lanthanum copper oxide (LaCuO2) (P63/mmc), copper-site cobalt (Co_Cu), 1 in 8 | HSE06 hybrid DFT | calculated maximum bandgap in the neighbourhood of the Fermi energy 2.858 eV | calculated energy gap between occupied and unoccupied states 2.858 eV | total spin moment per cell 2 μ_B | maximum site-projected spin moment 1.987 μ_B
ZrNbNO3 (P21) | ωB97X | calculated maximum bandgap in the neighbourhood of the Fermi energy 8.674 eV | calculated energy gap between occupied and unoccupied states 8.674 eV
ZrSe2Br2 (C2/m), bromine-site sulfur (S_Br), 1 in 12 | HSE06+D3 | calculated maximum bandgap in the neighbourhood of the Fermi energy 0.995 eV | calculated energy gap between occupied and unoccupied states 0.858 eV | total spin moment per cell 1 μ_B | maximum site-projected spin moment 0.239 μ_B
zinc blende gallium nitride, gallium-site zirconium (Zr_Ga), 1 in 16 | HSE06 hybrid DFT (remark: doubtful: the k-mesh, or the interpolation on it, may be too coarse) | calculated maximum bandgap in the neighbourhood of the Fermi energy 2.931 eV [lab value: undoped GaN (F-43m): band gap 3.28 eV]
rubidium vanadium arsenide (Rb2VAs2) (Ibam) | B3PW91 | calculated maximum bandgap in the neighbourhood of the Fermi energy 1.035 eV | calculated energy gap between occupied and unoccupied states 1.035 eV | maximum site-projected spin moment 1.668 μ_B
ZrICl (C2/m), chlorine-site bromine (Br_Cl), 5.56% Br | HSE06+D3(BJ) | calculated maximum bandgap in the neighbourhood of the Fermi energy 1.137 eV | calculated energy gap between occupied and unoccupied states 1.137 eV
WMoSe3Te (Pmm2), selenium-site sulfur (S_Se) (site 2 of 3), 1 in 12 | evGW0@r²SCAN | calculated maximum bandgap in the neighbourhood of the Fermi energy 1.138 eV | calculated energy gap between occupied and unoccupied states 1.138 eV
cesium sodium mercury telluride (CsNaHgTe2) (C2/m) | r²SCAN+D4 | calculated maximum bandgap in the neighbourhood of the Fermi energy 2.020 eV | calculated energy gap between occupied and unoccupied states 2.020 eV
gadolinium titanate pyrochlore, gadolinium-site yttrium (Y_Gd), 1 in 8 | HSEsol | calculated maximum bandgap in the neighbourhood of the Fermi energy 4.495 eV | calculated energy gap between occupied and unoccupied states 4.495 eV | total spin moment per cell 49 μ_B | maximum site-projected spin moment 6.903 μ_B [lab value: undoped Gd2Ti2O7 (cubic pyrochlore, Fd-3m): band gap 3.5 eV]
GaAl2AsSb2 (I-4m2) | DFT (PBEsol) | calculated maximum bandgap in the neighbourhood of the Fermi energy 0.378 eV | calculated energy gap between occupied and unoccupied states 0.378 eV
InS (Pnnm) | HSE06 hybrid DFT | calculated maximum bandgap in the neighbourhood of the Fermi energy 2.182 eV | calculated energy gap between occupied and unoccupied states 2.182 eV [lab value: band gap 2.07 eV (orthorhombic, 4.2 K)]
sodium strontium lanthanum fluoride (NaSrLaF6) (P3), neutral vacancy on the fluorine sublattice (V_F) (next to 8 F, 2 La, 1 Na and 1 Sr), 27-atom cell | PBEsol0 | calculated maximum bandgap in the neighbourhood of the Fermi energy 6.626 eV | calculated energy gap between occupied and unoccupied states 2.377 eV | total spin moment per cell 1 μ_B | maximum site-projected spin moment 0.061 μ_B
β-CaB2H8 (P42/m) | DD-RSH-CAM | calculated maximum bandgap in the neighbourhood of the Fermi energy 8.448 eV | calculated energy gap between occupied and unoccupied states 8.448 eV
zinc peroxide (Pa-3), zinc-site scandium (Sc_Zn), 1 in 16 | DD-r²SCANH | calculated maximum bandgap in the neighbourhood of the Fermi energy 3.993 eV | calculated energy gap between occupied and unoccupied states 0.000 eV | total spin moment per cell 1 μ_B | maximum site-projected spin moment 0.140 μ_B [lab value: ZnO2 (Pa-3): band gap 4.5 eV (nanostructure, optical measurement)]
Bi2MnNiO6 (P21/c) | HISS | calculated maximum bandgap in the neighbourhood of the Fermi energy 2.417 eV | calculated energy gap between occupied and unoccupied states 2.417 eV | maximum site-projected spin moment 2.898 μ_B
MnBiSe2I (C2/m), Sb substituting for Bi, 1 in 6 | HSE06 hybrid DFT (remark: not the ground state) | calculated maximum bandgap in the neighbourhood of the Fermi energy 1.993 eV | calculated energy gap between occupied and unoccupied states 1.993 eV | total spin moment per cell 30 μ_B | maximum site-projected spin moment 4.562 μ_B
strontium scandium telluride (SrSc2Te4) (P21/m), tellurium-site sulfur (S_Te) (next to 3 Sc), 1 in 16 | PBE0-1/3 | calculated maximum bandgap in the neighbourhood of the Fermi energy 1.932 eV | calculated energy gap between occupied and unoccupied states 1.932 eV
BaPbOsO6 (P312), neutral H interstitial, 27-atom cell | DFT (PBEsol) | calculated maximum bandgap in the neighbourhood of the Fermi energy 0.664 eV | calculated energy gap between occupied and unoccupied states 0.000 eV
indium gallium phosphide (In2GaP3) (Pmm2), phosphorus-site germanium (Ge_P) (site 4 of 4), 1 in 12 | HSE06 hybrid DFT (remark: doubtful) | calculated maximum bandgap in the neighbourhood of the Fermi energy 0.688 eV | total spin moment per cell 0.000 μ_B | maximum site-projected spin moment 0.000 μ_B
RbK2IrH6 (Fm-3m) | WC | calculated maximum bandgap in the neighbourhood of the Fermi energy 3.240 eV | calculated energy gap between occupied and unoccupied states 3.240 eV
magnesium zinc oxide (Mg7ZnO8) (Pmmm), neutral vacancy on the oxygen sublattice (V_O) (site 3 of 4), 32-atom cell | DFT-LDA | calculated maximum bandgap in the neighbourhood of the Fermi energy 2.619 eV | calculated energy gap between occupied and unoccupied states 2.619 eV
strontium orthostannate (P42/ncm) | HISS | calculated maximum bandgap in the neighbourhood of the Fermi energy 5.824 eV | calculated energy gap between occupied and unoccupied states 5.824 eV [lab value: Sr2SnO4 (Cmce): optical gap 4.6 eV (roughly, at an unstated temperature, by optical absorption)]
rutile-type silica, silicon-site phosphorus (P_Si), 1 in 8 | DD-r²SCANH (remark: doubtful: a hybrid seldom loses a moment, so this one has probably kept a false state from its start) | calculated maximum bandgap in the neighbourhood of the Fermi energy 4.709 eV | calculated energy gap between occupied and unoccupied states 0.000 eV | total spin moment per cell 0.000 μ_B | maximum site-projected spin moment 0.000 μ_B [lab value: undoped SiO2 (P42/mnm): optical gap 8.75 eV (single crystal, 290 K, optical absorption threshold)]
barium titanate (C2221) | DD-RSH-CAM | calculated maximum bandgap in the neighbourhood of the Fermi energy 4.768 eV | calculated energy gap between occupied and unoccupied states 4.768 eV [lab value: BaTiO3 (perovskite, P4mm): band gap 3.3 eV (approximate)]